DFT results

Gd₂O₃ [P4̄m2] was studied in PBEsol, where its largest spin moment on one atom equals 6.754 μB and its energy relative to the Ia-3 structure equals 213.5 meV/atom.
Within HSE06, a freestanding sheet of CoCrS₂Br₂ is found to have a largest spin moment on one atom of 2.998 μB.
K₃FeF₆ [Fm3̄m] was studied in PBEsol, where its largest spin moment on one atom equals 4.130 μB.
Mg₃NiP₂O₉ [C2/m] was studied in r2SCAN, where its largest spin moment on one atom equals 1.740 μB.
TiCrN2 [P-6m2] (at 4 GPa) was studied in LDA (remark: doubtful: differences from other cells or methods may come from unequal k-meshes, smearings or other settings), where its largest spin moment on one atom equals 0.420 μB.
Within LDA, MoVS₂Se₂ [P3m1] (+1.2% biaxial strain in the (0001) plane) is found to have a largest spin moment on one atom of 0.762 μB.
Within PBE, calcite-type MnCO₃ (-3% biaxial strain in the (0001) plane) is found to have a largest spin moment on one atom of 4.470 μB, an energy relative to the unstrained cell of 13.19 meV/atom and a mean in-plane stress, positive in tension of -6.510 GPa. When unstrained MnCO3 (calcite, R-3c) is measured, the ordered moment is 5 μB (for Mn).
Within LDA, Sr2CoVO6 [P4/mmm] (at 16 GPa) (remark: doubtful) is found to have a largest spin moment on one atom of 0.925 μB.
A freestanding sheet of CrGeTe₃ (-1.2% biaxial strain in its plane) was studied in PBE, where its largest spin moment on one atom equals 2.953 μB.
Sr₃Fe₂VO₈ [P1] was studied in PBE+U, where its largest spin moment on one atom equals 4.260 μB.
A sheet of CoC2N2S2 (+1.5% uniaxial strain in its plane, at right angles to a shortest lattice vector) was studied in HSE03, where its largest spin moment on one atom equals 0.908 μB.
Within PBE, Mn6ZnSi4 [R-3m] is found to have a largest spin moment on one atom of 1.760 μB.
LiCoF₄ [P2₁/c] (+2% uniaxial strain along [100], other dimensions held) was studied in RPBE (remark: not the ground state), where its largest spin moment on one atom equals 3.106 μB. As measured, LiCoF4 (P21/c) has an ordered moment of 3.62 μB (for Co, at 2 K, by neutron diffraction, on a powder).
Li₅VF₈ [Cmmm] was studied in PBE+U, where its largest spin moment on one atom equals 1.900 μB.
Ti3VO8 [Cmmm] was studied in WC, where its largest spin moment on one atom equals 0.739 μB.
Within PBE, Hf₉W₄Co [P6₃/mmc] is found to have a largest spin moment on one atom of 0.000 μB.
Within r2SCAN, ScBi₂FeO₆ [R3] (-1% biaxial strain in the (0001) plane) (remark: not the ground state) is found to have a largest spin moment on one atom of 3.851 μB.
Within PBEsol, KMnF3 [Pm-3m] (on the lattice of KCuF3) is found to have a largest spin moment on one atom of 4.435 μB. In experiments on unstrained KMnF3 (perovskite, Pm-3m), the ordered moment is 5.1 μB (for Mn, neutron diffraction).
La₂FeAlO₆ [P4/mmm] (at 6 GPa) was studied in WC (remark: doubtful), where its largest spin moment on one atom equals 2.187 μB.
Cs₂Li₃FeO₄ [Ibam] was studied in PBE+U, where its largest spin moment on one atom equals 4.130 μB.
Within PBE0, double perovskite Ba₂NiWO₆ is found to have a largest spin moment on one atom of 1.755 μB. Experiment gives it an ordered moment of 2.3 μB (perovskite, for Ni, neutron diffraction).
CaNiV₃O₁₀ [P1̄] was studied in r2SCAN, where its largest spin moment on one atom equals 1.690 μB.
RbMnOF₃ [Pbam] was studied in r2SCAN, where its largest spin moment on one atom equals 3.320 μB.
Cr₅B₂Si [I4/mcm] was studied in PBE, where its largest spin moment on one atom equals 0.000 μB.
Within HSE03, V₆O₁₃ [C2/m] (-1.5% biaxial strain in the (001) plane) is found to have a largest spin moment on one atom of 0.806 μB.
VO [R-3m] was studied in PBE+U, where its largest spin moment on one atom equals 2.501 μB.
Within PBE+U, Eu₂GeSe₄ [P2₁] is found to have a largest spin moment on one atom of 6.740 μB. Experimentally, it has an ordered moment of 6.92 μB (for Eu, 2.2 K, saturation magnetisation at 5.5 T).
Within PBEsol, BaSrFeBiO₆ [F4̄3m] (at 8 GPa) (remark: not the ground state) is found to have a largest spin moment on one atom of 2.229 μB.
Within HSEsol, SrBiFeMnO₆ [R3] is found to have a largest spin moment on one atom of 4.135 μB.
Within r2SCAN, BiNi₂GaO₆ [R3] is found to have a largest spin moment on one atom of 1.630 μB.
RbV2O5 [Pmmn] was studied in r2SCAN, where its largest spin moment on one atom equals 0.589 μB.
CdCoF₄ [Cmmm] was studied in PBE, where its largest spin moment on one atom equals 2.853 μB.